Computed values

| Formula | Space group | System | Theory | Remark | Result | observed |
|---|---|---|---|---|---|---|
| Cr | Im-3m | (001) surface, 7.0 Å film | r2SCAN meta-GGA | doubtful | workfunction 3.70 eV | Cr (Im-3m): work function = 4.6 eV (clean surface) |
| ordered Zr0.5Ti0.5O2 | I-4m2 | (100) face, 3.9 Å film | rigid-ion Morse (force field) | - | E_surf 1.69 J/m² | - |
| common salt (NaCl) | - | - | r2SCAN meta-GGA | - | mean atomic volume 21.8 A^3/atom | volume = 22.43 Å³/atom (diffraction) |
| Ti2AgIn | P4mm | (110) face, 7.0 Å film | optB88-vdW | doubtful: it includes the strain energy of another functional's geometry | E_surf 1.32 J/m² | - |
| ordered Sr1.5Ca1.5Hg2 | Amm2 | aluminum on the mercury site (site 3 of 3), 25% Al | DFT (PBEsol) | - | a 4.360 Å; cell length b 12.38 Å; cell length c 11.93 Å; mean dopant-site bond length (CN = 9) 3.314 Å; per-atom volume change ΔV/V0 -0.159 % | - |
| SnSb2Te4 | - | gallium on the tin site in a sheet, 1 in 4 | r2SCAN meta-GGA | - | workfunction 4.88 eV | - |
| Cs4Mg2SbAsI2 | P1 | - | DFT-LDA | - | mean atomic volume 41.6 A^3/atom | - |
| NbIr3 | Pm-3m | (111) surface, 9.1 Å film | RPBE | - | workfunction 5.04 eV | - |